Simulation summary

| Compound | Space group | System | measured | Theory | Remark | Result |
|---|---|---|---|---|---|---|
| Sr2NiPdB2N2 | P-4m2, #115 | - | - | DFT (r2SCAN) | - | surface energy γ of the lowest-energy face in its most stable termination 0.59 J m-2; work function ϕ of the energetically favoured termination of the easiest-to-form crystal face 1.36 eV |
| Bi3SnO7 | C222_1, #20 | - | - | r2SCAN+rVV10 | - | volume per atom 14 Å^3/atom |
| CaPb2S3 | C2/m, #12 | - | - | r2SCAN+rVV10 | - | volume per atom 25 Å^3/atom |
| SrSnAs2(11-2) | C2/c, #15 | - | - | r2SCAN+rVV10 | - | surface energy 0.7 J m-2 |
| indium borate | R32, #155 | - | InBO3 (R-3c): volume 10.36 Å³/atom (296 K, diffraction) | DFT (r2SCAN) | - | volume per atom 11 Å^3/atom |
| La3AsS3(02-21) | R3c, #161 | - | - | DFT (r2SCAN) | may be polar | surface energy 0.8 J m-2 |
| Li8BaPt4 | I4/mmm, #139 | - | - | DFT (r2SCAN) | - | net spin moment 0.0 μB/atom |
| RaCaSiO4 | Pnma | - | - | hybrid DFT (HSE06) | - | computed direct band gap 5.53 eV |
| FeGa | R-3m | - | - | DFT (r2SCAN) | - | mass density 7.85 g cm⁻³; E_compound − E_competing phases 11 meV per atom; crystal binding energy relative to isolated atoms 3.86 eV/atom; DOS at E_F 0.48 per eV per atom |
| sodium nitrate(211) | P4_332, #212 | - | - | r2SCAN+rVV10 | - | surface energy 0.2 J m-2 |
| La3Ge2 | R-3, #148 | - | - | DFT (r2SCAN) | - | volume per atom 31 Å^3/atom |
| YRh3 | P63/mmc | (10-13) surface | - | DFT (r2SCAN) | - | surface energy 2.1 J m-2 |
| iron diselenide | Pbca, #61 | - | FeSe2 (Pnnm): formation enthalpy -108.7 kJ/mol (powder, 298.15 K, assessed thermochemical data) | r2SCAN+rVV10 | - | ΔE_f -0.3 eV/atom |
| MgAl3SnN5(111) | C222_1, #20 | - | - | DFT (r2SCAN) | may be polar | surface energy 2.3 J m-2 |
| Hf3PdAl2 | Fd-3m, #227 | interstitial N | - | DFT (r2SCAN) | - | N binding energy (one added atom) 4.53 eV; relaxation volume of one N interstitial -0.5 Å³; N-induced change in net cell magnetic moment (one atom added) -3.18 Bohr magnetons |
| Sm3Si2B12 | Cmmm | - | - | DFT (r2SCAN) | - | ΔE_f -0.5 eV/atom |
| LiInHfZrS6 | C2 | - | - | r2SCAN+rVV10 | - | net spin moment 0.0 μB/atom |
| Ba6Cd2As2S5(0001) | R-3m, #166 | - | - | DFT (r2SCAN) | - | surface energy 0.5 J m-2 |
| Tb5Ag2Sb | I4/mcm, #140 | - | - | r2SCAN+rVV10 | - | rigidity modulus 25 GPa; elastic modulus 66 GPa |
| CrZr31O15N33 | P1, #1 | - | - | DFT (r2SCAN) | - | E_compound − E_competing phases 36 meV per atom; crystal binding energy relative to isolated atoms 7.05 eV/atom |
| Sr3Ca4O5(O2)2 | I4/mmm, #139 | - | - | hybrid DFT (HSE06) | - | computed VBM–CBM gap 4.5 eV |
| Al2SiTe(110) | I-42d, #122 | - | - | r2SCAN+rVV10 | - | surface energy 0.8 J m-2 |
| Nb3CuC2S2 | P3m1, #156 | - | - | DFT (r2SCAN) | - | volume per atom 13 Å^3/atom |
| LaMoO5 | P-1, #2 | - | - | r2SCAN+U | - | computed direct band gap 2.85 eV |
| Er3Rh2Ge2Si | Cmcm, #63 | - | - | DFT (r2SCAN) | - | mass density 9.52 g cm⁻³; E_compound − E_competing phases 52 meV per atom; DOS at E_F 0.40 per eV per atom |
| Na7Pr16MnRu7SiO48 | P-1, #2 | - | - | r2SCAN+U | - | bulk modulus B 129 GPa |
| gadolinium oxide | Ia-3, #206 | - | volume 15.80 Å³/atom (293 K, diffraction) | DFT (r2SCAN) | - | volume per atom 16 Å^3/atom |
| NaLi5Ni6Sn6 | P2_1/m, #11 | - | - | DFT (r2SCAN) | - | bulk modulus B 71 GPa |
| KTiW2Si6N12 | P-62m, #189 | - | - | DFT (r2SCAN) | - | volume per atom 12 Å^3/atom |
| Y11HfGe6Se6 | C2, #5 | - | - | hybrid DFT (HSE06) | - | mass density 5.89 g cm⁻³; E_compound − E_competing phases 24 meV per atom |
| Sr2Bi2O7 | Fd-3m, #227 | - | - | DFT (r2SCAN) | - | volume per atom 15 Å^3/atom |
| AcPt2As2(113) | Pnma, #62 | - | - | DFT (r2SCAN) | perhaps lowered by a distortion | surface energy 0.8 J m-2 |